| Compound | Space group | Case | Functional | Remark | Result | measured |
|---|---|---|---|---|---|---|
| WVSi₂ | Pmm2, No. 25 | +3.6% biaxial strain parallel to (010) | PBE | - | DOS near EF (about ±0.2 eV) 0.626 states/eV per atom; mean Fermi velocity ⟨vF⟩ 3.445 10⁵ m/s; energy difference ΔE with respect to the unstrained lattice 15.43 meV per atom; mean biaxial stress (tension positive) 5.160 GPa | - |
| ZrLi | Pm3̄m, No. 221 | - | AM05 | - | DOS near EF (about ±0.2 eV) 1.016 states/eV per atom; mean Fermi velocity ⟨vF⟩ 3.289 10⁵ m/s | - |
| TiSnTe | P3m1, No. 156 | - | MACE-MPA-0 (machine-learned potential) | - | E_form -0.3 eV per atom | - |
| W₃MoO₁₂ | Pmmm, No. 47 | ε = +1% along [100], all other strain components zero | CHGNet 0.3.0 (machine-learned potential) | - | energy difference ΔE with respect to the unstrained lattice 2.225 meV per atom; uniaxial stress (tension positive) 5.104 GPa | - |
| 3R-ScCuO₂ | - | ε = +2.4% along [0001], all other strain components zero | PBE0 | - | computed E_gap 4.4 eV | unstrained ScCuO2 (3-layer polytype, R-3m): optical gap 3.88 eV (powder, UV-vis absorption spectra) |
| GaSb | - | - | LAK | - | isotropic shear modulus μ (Hill approximation) 38.10 GPa; Hill-averaged Young's modulus 92.25 GPa; elastic stiffness c11 88.69 GPa; elastic stiffness c12 35.34 GPa; elastic stiffness c44 48.39 GPa | shear modulus 34.2 GPa (isotropic average of measured elastic constants), Young's modulus 88 GPa (zincblende, isotropic polycrystal average), C11 88.39 GPa (298 K, ultrasonic wave velocities), C12 40 GPa, C44 43.16 GPa (298 K, ultrasonic wave velocities) |
| BaCaTi₂O₆ | Imm2, No. 44 | - | RPBE | doubtful: it includes the strain energy of another functional's geometry | E_form -2.9 eV per atom | - |
| Ba₂AlTaO₆ | P4/mmm, No. 123 | using the Sr₂AlTaO₆ cell parameters | HSE06@PBE | - | computed Eg^dir 3.019 eV | - |
| ScAlNb₂O₈ | Cm, No. 8 | - | MACE-MPA-0 (machine-learned potential) | - | bulk modulus 151 GPa | - |
| Ba₃Zr₂S₇ | I4/mmm, No. 139 | -0.8% biaxial strain parallel to (001) | PBE | - | volume per atom 27 Å^3/atom | unstrained Ba3Zr2S7 (I4/mmm): volume 26.55 Å³/atom (295 K, diffraction) |
| Ga₄Se₃Te₃ | Pm, No. 6 | - | r2SCAN | doubtful: the gap is so narrow that the bands may be inverted | mh* (harmonic average over directions) 0.361 m_e | - |
| Co₃S₄ | Fd3̄m, No. 227 | +0.75% biaxial strain parallel to (110) | r2SCAN | - | DOS near EF (about ±0.4 eV) 0.661 states/eV per atom | - |
| Pb2HfRuO6 | C2/m | - | SevenNet-l3i5 (machine-learned potential) | - | wavenumber of the lowest-lying optical phonon at the Brillouin zone centre (negative if imaginary) 31.29 cm^-1 | - |
| Sc₂AlInN₄ | C2, No. 5 | - | PET-OMat-S (machine-learned potential) | - | E_form -1.1 eV per atom | - |
| KLaTi₂O₆ | Amm2, No. 38 | using the KLaHf₂O₆ cell parameters | PBE | - | mh* (harmonic average over directions) 1.465 m_e | - |
| ScNbGa₂Sb₂ | Amm2, No. 38 | +0.8% biaxial strain parallel to (001) | PET-MAD-S 1.6 (machine-learned potential) | - | volume per atom 20 Å^3/atom | - |
| Au₂Ni₃Sn₂ | C2/m, No. 12 | uniaxial strain ε = +1.5% along [001] | PBE | - | a-axis lattice constant 11.91 angstrom; cell parameter along the b axis 4.048 angstrom; cell length c 5.361 angstrom; density 10.95 g/cm³; mean NN distance 2.594 angstrom; shortest center-to-vertex distance in the Ni coordination polyhedron 2.583 angstrom | - |
| TiNbCrN₃ | P3m1, No. 156 | - | SevenNet-0 (machine-learned potential) | - | elastic stiffness c44 66.50 GPa; Poisson's ratio (Voigt–Reuss–Hill average) 0.362; polycrystalline P-wave velocity 5.928 km s⁻¹; vt (polycrystal) 2.755 km s⁻¹; Debye temperature (elastic) 430.6 K | - |
| Ga₄TeSe₂S | R3m, No. 160 | +2.4% biaxial strain parallel to (0001) | PBE+D3(BJ) | doubtful: the gap is so narrow that the bands may be inverted | mh* (harmonic average over directions) 0.183 m_e | - |
| Zr₂Nb₂MoC₅ | R3̄m, No. 166 | - | PBEsol | - | DOS near EF (about ±0.2 eV) 0.329 states/eV per atom | - |
| Ge3SiO8 | P2 | +3% uniaxial strain along [100] | LDA | - | computed E_gap 1.7 eV | - |
| CuPt-ordered GaAlAs2 | R3m | - | r2SCAN | - | wavenumber of the lowest-lying optical phonon at the Brillouin zone centre (negative if imaginary) 70.57 cm^-1 | - |
| Sc₂Fe₁₂GaGe₁₁ | P6̄m2, No. 187 | - | PBE | - | volume per atom 14 Å^3/atom | - |
| ReMoSe₄ | - | two-dimensional crystal | PBEsol | - | WF 4.3 eV | - |